DFT results

r2SCAN+rVV10 run on Bi3Sn [No. 25] finished: DOS(E_F) (with SOC) = 0.55 per eV per atom
r2SCAN+rVV10 run on BaCuSbSe3 [No. 55] finished: average Bader volume of Ba = 26.6 Å3, average Bader volume of Cu = 15.0 Å3, average Bader volume of Sb = 29.6 Å3, average Bader volume of Se = 32.2 Å3
r2SCAN meta-GGA run on Ni3PdSi4 [No. 25] (remark: metallic, and in good metals electrons carry most of the heat) finished: K/G = 2.55, compressional wave velocity = 6.34 km/s, shear wave velocity = 3.22 km/s, average sound velocity = 3.61 km/s, Debye temperature θ_D = 468 K, minimum phonon thermal conductivity = 1.4 W m⁻¹ K⁻¹
r2SCAN meta-GGA run on cadmium pyrophosphate [No. 2] finished: minimum P–O interatomic distance = 1.51 Å, minimum Cd–O interatomic distance = 2.23 Å
r2SCAN meta-GGA run on K2O6PaPt [No. 225] finished: DOS at E_F = 0.45 per eV per atom
r2SCAN+U run on Ga2NpCl6 [P42/mnm] finished: EFG V_zz (Ga) = 1.14 ×10²¹ V/m², η of the EFG at Ga = 0.84, magnitude of the Ga quadrupole coupling constant = 4.71 MHz, Ga NQR frequency ν_NQR (highest line) = 2.62 MHz
r2SCAN+rVV10 run on BrI2Pu [No. 71] finished: ΔE_f = -1.54 eV atom⁻¹
r2SCAN meta-GGA run on Tutton salt Tl2Mg(SeO4)2·6H2O finished: V/N = 11.5 Å^3/atom; vs measured: volume 11.64 Å³/atom (295 K, diffraction)
r2SCAN meta-GGA run on MoNb3W [No. 12] finished: ΔE_f = -0.06 eV atom⁻¹
r2SCAN meta-GGA run on In5Zn [No. 12] finished: real dielectric function ε_1(633 nm) = -43, imaginary part of the dielectric constant at a wavelength of 633 nm = 17
r2SCAN+rVV10 run on GaKRb2Sb2 [No. 72] finished: EFG V_zz (Rb) = -5.10 ×10²¹ V/m², η of the EFG at Rb = 0.39, magnitude of the Rb quadrupole coupling constant = 16.5 MHz, Rb NQR frequency ν_NQR (highest line) = 8.44 MHz, EFG V_zz (K) = 2.47 ×10²¹ V/m², η of the EFG at K = 0.97
HSE06 hybrid DFT run on Te4UYb [No. 44] finished: calculated band gap = 0.00 eV